Computed values

Within SevenNet-0+D3(BJ) (machine-learned potential), AlTaO$_{4}$ (#60) is found to have a mean atomic volume of 10.1 Å^3/atom. Experimentally, it has a volume of 10.06 Å³/atom (diffraction).
Within r2SCAN, CdO₈Ti₃Zn (R3m) is found to have a mean atomic volume of 12.0 Å^3/atom.
L10 NiFe (#123) was studied in PBEsol, where its mean atomic volume equals 10.7 Å^3/atom. Measurements on NiFe (P4/mmm) find a volume of 11.49 Å³/atom (diffraction).
NiAs-type ZrTe (P63/mmc) was studied in PBE, where its mean atomic volume equals 23.9 Å^3/atom. Experimentally, it has a volume of 22.75 Å³/atom (diffraction).
Within PET-MAD-S 1.6 (machine-learned potential), PtCuAl$_{4}$ (#123) is found to have a mean atomic volume of 16.7 Å^3/atom.
MnPSe$_{3}$ (#12) was studied in rev-vdW-DF2, where its mean atomic volume equals 22.8 Å^3/atom.
CaCu$_{2}$O$_{2}$ (#141) was studied in MACE-MPA-0+D3(BJ) (machine-learned potential), where its mean atomic volume equals 13.0 Å^3/atom.
Within r2SCAN, InMo (#221) is found to have a mean atomic volume of 17.8 Å^3/atom.
La$_{2}$Au$_{6}$SnSiAl$_{2}$ (#12) was studied in PET-OMAD-S (machine-learned potential), where its mean atomic volume equals 19.9 Å^3/atom.
Within PBE, PdPtSe2S2 (P-1) (remark: doubtful: it relaxed to a cell whose proportions differ from the given one's by over 8%) is found to have a mean atomic volume of 23.9 Å^3/atom.
HfSSe (P2/m) was studied in PET-OMAD-S+D3(BJ) (machine-learned potential), where its mean atomic volume equals 21.5 Å^3/atom.
Within SevenNet-l3i5 (machine-learned potential), AlIn3PAs3 (Amm2) is found to have a mean atomic volume of 27.3 Å^3/atom.
Hf$_{2}$Zr$_{3}$Si$_{2}$N$_{3}$ (#71) was studied in PBEsol, where its mean atomic volume equals 14.6 Å^3/atom.
Within r2SCAN+D3(BJ)-ATM, MoN (#194) is found to have a mean atomic volume of 9.9 Å^3/atom. In experiments on MoN (P63mc), the volume is 10.01 Å³/atom (diffraction).
Within LDA, Na$_{3}$Ta$_{2}$SbO$_{9}$ (#164) is found to have a mean atomic volume of 12.0 Å^3/atom.
Within PET-MAD-S 1.6 (machine-learned potential), Mg$_{3}$Se$_{2}$S (#36) is found to have a mean atomic volume of 25.1 Å^3/atom.
Within r2SCAN, TiCu2Al (P4mm) is found to have a mean atomic volume of 13.6 Å^3/atom. Experiment gives TiCu2Al (Fm-3m) a volume of 13.66 Å³/atom (diffraction).
Within PBE, RbHgF$_{3}$ (#221) is found to have a mean atomic volume of 19.8 Å^3/atom. Measurements on it find a volume of 17.86 Å³/atom (diffraction).
Within PBEsol, TaVC$_{2}$ (#166) is found to have a mean atomic volume of 9.9 Å^3/atom.
Within PBEsol, high-pressure rhombohedral KO$_{3}$Cl is found to have a mean atomic volume of 16.5 Å^3/atom. Experiment gives KO3Cl (P21/m) a volume of 17.05 Å³/atom (diffraction).
SiO$_{2}$ (#33) was studied in non-SCC DFTB (tight binding), where its mean atomic volume equals 13.9 Å^3/atom. In the lab, SiO2 (P3121) shows a volume of 12.58 Å³/atom (diffraction).
Within MACE-MPA-0 (machine-learned potential), CoAgAs$_{4}$ (#166) is found to have a mean atomic volume of 18.7 Å^3/atom.
AlB2-type TiB2 (P6/mmm) was studied in PET-OMAD-S (machine-learned potential), where its mean atomic volume equals 8.4 Å^3/atom. Measurements on it find a volume of 8.59 Å³/atom (diffraction).
ZrWTi$_{2}$C$_{4}$ (#166) was studied in PET-OMat-S (machine-learned potential), where its mean atomic volume equals 10.9 Å^3/atom.